Task: estimate the r²SCAN result for KCuO (potassium copper oxide) (space group No. 15) (at 2.5 gigapascals).
Answer: density 3.608 g/cm3, mean nearest-neighbor separation 2.069 Å and mean distance d_avg of the 2 nearest atoms from the K site 2.597 Å
When KCuO (KAgO type, I-4m2) at ambient pressure is measured, the density is 3.27 g/cm³ (directly measured density).

Q: What does GGA-PBEsol give for Co₂Ge (dicobalt germanide) (space group No. 62)?
A: The density is 9.537 g/cm3, the mean nearest-neighbor separation is 2.340 Å, the unit cell dimension a is 4.945 Å, the cell parameter along the b axis is 3.767 Å, the lattice parameter c is 7.122 Å and the mean distance d_avg of the 13 nearest atoms from the Co site is 2.551 Å.
Experimentally, Co2Ge (Pnma) has a = 5.02, b = 3.82, c = 7.26 Å (orthorhombic Co2Si-type, XRD, on the paper's own axes). Experimentally, Co2Ge (hexagonal, P63/mmc) has a density of 8.91 g/cm³.

Task: estimate the GGA-PBEsol result for rock-salt magnesium telluride (starting from the P3221 structure).
Answer: density 4.896 g/cm3, mean nearest-neighbor separation 2.953 Å, unit cell dimension a 5.907 Å and shortest Mg–X distance (X any atom) 2.953 Å
Experiment gives MgTe (wurtzite, P63mc) a density of 3.86 g/cm³ (calculated (X-ray) density).

Q: What does GGA-PBE give for zinc-blende indium(III) phosphide (space group No. 216) (+1% (001) biaxial strain)?
A: The density is 4.521 g/cm3, the mean nearest-neighbor separation is 2.591 Å, the shortest P nearest-neighbour distance is 2.591 Å, the maximum first-shell P–neighbour separation r_max is 2.591 Å and the (001) out-of-plane strain is -1.061 %.
Experimentally, unstrained InP (F-43m) has a density of 4.787 g/cm³ (300 K).

Task: estimate the GGA-PBEsol result for intermetallic Li₂PdAl (space group No. 216).
Answer: density 4.399 g/cm3, mean nearest-neighbor separation 2.623 Å, unit cell dimension a 6.059 Å and mean distance d_avg of the 8 nearest atoms from the Pd site 2.623 Å
Experimentally, it has a = 6.033 Å (diffraction).

Q: What does PBE+D3(BJ) give for VWSSe3 (space group P3m1)?
A: The density is 7.377 g/cm3, the mean nearest-neighbor separation is 2.463 Å, the unit cell dimension a is 3.247 Å, the lattice parameter c is 12.42 Å and the mean distance d_avg of the 6 nearest atoms from the V site is 2.470 Å.

Q: What does PBE+D3(BJ) give for VReSe₄ (vanadium rhenium selenide) (space group No. 187)?
A: The density is 8.055 g/cm3, the mean nearest-neighbor separation is 2.495 Å, the unit cell dimension a is 3.296 Å, the lattice parameter c is 12.12 Å and the mean distance d_avg of the 6 nearest atoms from the V site is 2.471 Å.

Task: estimate the GGA-PBEsol result for La3YFe4O12 (space group Im-3m).
Answer: density 7.002 g/cm3, mean nearest-neighbor separation 2.053 Å, unit cell dimension a 7.588 Å and mean distance d_avg of the 6 nearest atoms from the Fe site 1.897 Å

Task: estimate the GGA-PBEsol result for ordered KCd₀.₅Zn₀.₅P (space group No. 187).
Answer: density 3.438 g/cm3, mean nearest-neighbor separation 2.778 Å, unit cell dimension a 4.217 Å, lattice parameter c 9.975 Å and mean distance d_avg of the 3 nearest atoms from the P site 2.434 Å

Task: estimate the GGA-PBEsol result for cuprite dicopper oxide (+2.4% (001) biaxial strain).
Answer: density 6.176 g/cm3, mean nearest-neighbor separation 1.844 Å, shortest Cu nearest-neighbour distance 1.844 Å, maximum first-shell Cu–neighbour separation r_max 1.844 Å and (001) out-of-plane strain -4.314 %
In the lab, unstrained Cu2O (cubic, Pn-3m) shows a density of 6 g/cm³.

Task: estimate the GGA-PBEsol result for ordered LiTa₀.₅Nb₀.₅S₃ (space group No. 148).
Answer: density 4.324 g/cm3, mean nearest-neighbor separation 2.430 Å, unit cell dimension a 6.217 Å, lattice parameter c 16.52 Å and mean distance d_avg of the 3 nearest atoms from the S site 2.441 Å

Q: What does PBE+D3(BJ) give for ordered In₀.₅Ga₀.₅Te (space group No. 160)?
A: The density is 5.625 g/cm3, the mean nearest-neighbor separation is 2.697 Å, the unit cell dimension a is 4.196 Å, the lattice parameter c is 25.54 Å and the mean distance d_avg of the 3 nearest atoms from the Te site is 2.775 Å.

Task: estimate the GGA-PBEsol result for NiS (space group Cmc21).
Answer: density 4.934 g/cm3, mean nearest-neighbor separation 2.151 Å, unit cell dimension a 3.400 Å, cell parameter along the b axis 5.908 Å, lattice parameter c 6.082 Å and mean distance d_avg of the 4 nearest atoms from the Ni site 2.156 Å
When NiS (rhombohedral, R3m) is measured, the density is 5.5 g/cm³.

Q: What does GGA-PBEsol give for InBAsP (space group No. 31)?
A: The density is 5.149 g/cm3, the mean nearest-neighbor separation is 2.125 Å, the unit cell dimension a is 3.692 Å, the cell parameter along the b axis is 7.599 Å, the lattice parameter c is 5.322 Å and the mean distance d_avg of the 4 nearest atoms from the B site is 2.108 Å.

Q: What does GGA-PBE give for W₃TeO₁₂ (space group No. 47)?
A: The density is 6.454 g/cm3, the mean nearest-neighbor separation is 1.912 Å, the unit cell dimension a is 3.829 Å, the cell parameter along the b axis is 5.411 Å, the lattice parameter c is 10.82 Å and the mean distance d_avg of the 6 nearest atoms from the Te site is 1.913 Å.

Task: estimate the GGA-PBE result for intermetallic Cu₃Ni (space group No. 221).
Answer: density 8.885 g/cm3, mean nearest-neighbor separation 2.545 Å, unit cell dimension a 3.598 Å and mean distance d_avg of the 12 nearest atoms from the Cu site 2.545 Å

Q: What does GGA-PBE give for MoNi₃Ge₂Si₂ (space group No. 6)?
A: The density is 7.124 g/cm3, the mean nearest-neighbor separation is 2.389 Å, the unit cell dimension a is 5.609 Å, the cell parameter along the b axis is 3.156 Å, the lattice parameter c is 6.234 Å and the β (conventional cell) is 90.67 degrees.

Task: estimate the GGA-PBE result for CaTiO₃ (calcium titanium oxide) (space group No. 38).
Answer: density 3.767 g/cm3, mean nearest-neighbor separation 1.974 Å, unit cell dimension a 3.862 Å, cell parameter along the b axis 5.497 Å, lattice parameter c 5.644 Å and mean distance d_avg of the 12 nearest atoms from the Ca site 2.788 Å
When CaTiO3 (Pnma) is measured, the density is 4.1 g/cm³ (293 K).

Q: What does GGA-PBEsol give for D022 VNi₃?
A: The density is 8.756 g/cm3, the mean nearest-neighbor separation is 2.460 Å, the unit cell dimension a is 3.480 Å, the lattice parameter c is 7.112 Å and the mean distance d_avg of the 12 nearest atoms from the Ni site is 2.479 Å.
As measured, VNi3 (I4/mmm) has a = 3.54, c = 7.22 Å (diffraction).

Task: estimate the GGA-PBE result for spinel CdIn2O4 (space group Fd-3m) (-1% biaxial strain in the (110) plane).
Answer: density 6.737 g/cm3, mean nearest-neighbor separation 2.205 Å, shortest In nearest-neighbour distance 2.202 Å, maximum first-shell In–neighbour separation r_max 2.214 Å and (110) out-of-plane strain 0.962 %
As measured, unstrained CdIn2O4 (spinel, Fd-3m) has a density of 6.92 g/cm³ (powder).

Q: What does GGA-PBEsol give for zinc-blende tantalum monocarbide?
A: The density is 11.66 g/cm3, the mean nearest-neighbor separation is 2.074 Å, the unit cell dimension a is 4.791 Å and the mean distance d_avg of the 4 nearest atoms from the Ta site is 2.074 Å.
Experiment gives TaC (cubic, Fm-3m) a density of 14.5 g/cm³ (293 K).

Task: estimate the GGA-PBE result for CeIrSi₃ (cerium iridium silicide) (space group No. 107).
Answer: density 7.842 g/cm3, mean nearest-neighbor separation 2.518 Å, unit cell dimension a 4.241 Å, lattice parameter c 9.809 Å and mean distance d_avg of the 17 nearest atoms from the Ce site 3.249 Å
In experiments on CeIrSi3 (I4mm), a = 4.247, c = 9.701 Å (polycrystal, 295 K, powder X-ray diffraction).

Task: estimate the r²SCAN result for CaZn₃O₄ (calcium zinc oxide) (space group No. 160).
Answer: density 4.771 g/cm3, mean nearest-neighbor separation 1.988 Å, unit cell dimension a 3.324 Å, lattice parameter c 32.77 Å and mean distance d_avg of the 4 nearest atoms from the Ca site 2.167 Å

Task: estimate the GGA-PBE result for Ba₄PbO₅ (barium lead oxide) (space group No. 139).
Answer: density 6.495 g/cm3, mean nearest-neighbor separation 2.699 Å, unit cell dimension a 3.931 Å, lattice parameter c 27.67 Å and mean distance d_avg of the 6 nearest atoms from the Pb site 2.736 Å

Q: What does GGA-PBE give for Ba₂ZrRuO₆ (barium zirconium ruthenium oxide) (space group No. 225) (-1% (001) biaxial strain)?
A: The density is 6.723 g/cm3, the mean nearest-neighbor separation is 2.195 Å, the shortest Ru nearest-neighbour distance is 2.003 Å, the maximum first-shell Ru–neighbour separation r_max is 2.033 Å and the (001) out-of-plane strain is 0.595 %.

Task: estimate the GGA-PBE result for ordered ZrCoAs₀.₅Sb₀.₅ (space group No. 160).
Answer: density 7.745 g/cm3, mean nearest-neighbor separation 2.531 Å, unit cell dimension a 4.219 Å, lattice parameter c 20.73 Å and mean distance d_avg of the 4 nearest atoms from the As site 2.565 Å

Q: What does GGA-PBEsol give for ordered Ba₀.₅Sr₀.₅VO₃ (space group No. 187)?
A: The density is 5.449 g/cm3, the mean nearest-neighbor separation is 2.105 Å, the unit cell dimension a is 5.652 Å, the lattice parameter c is 4.658 Å and the mean distance d_avg of the 6 nearest atoms from the V site is 1.925 Å.

Task: estimate the GGA-PBEsol result for AlSc₅GaN₇ (aluminum scandium gallium nitride) (space group No. 8).
Answer: density 4.707 g/cm3, mean nearest-neighbor separation 2.158 Å, unit cell dimension a 10.24 Å, cell parameter along the b axis 3.111 Å, lattice parameter c 9.343 Å and β (conventional cell) 95.79 degrees

Q: What does GGA-PBE give for BaPbTi₂O₆ (barium lead titanium oxide) (space group No. 107)?
A: The density is 6.258 g/cm3, the mean nearest-neighbor separation is 2.025 Å, the unit cell dimension a is 5.501 Å, the lattice parameter c is 9.405 Å and the mean distance d_avg of the 4 nearest atoms from the Ba site is 2.773 Å.

Task: estimate the GGA-PBEsol result for Pd₂GeIn (space group No. 21).
Answer: density 9.799 g/cm3, mean nearest-neighbor separation 2.605 Å, unit cell dimension a 2.987 Å, cell parameter along the b axis 8.576 Å, lattice parameter c 5.295 Å and mean distance d_avg of the 4 nearest atoms from the In site 2.678 Å

Task: estimate the GGA-PBE result for CaSbI (space group No. 69).
Answer: density 4.687 g/cm3, mean nearest-neighbor separation 3.038 Å, unit cell dimension a 7.486 Å, cell parameter along the b axis 9.429 Å, lattice parameter c 11.60 Å and mean distance d_avg of the 4 nearest atoms from the I site 3.171 Å

Task: estimate the PBE+D3(BJ) result for MoSeTe (space group No. 186).
Answer: density 7.683 g/cm3 and mean nearest-neighbor separation 2.596 Å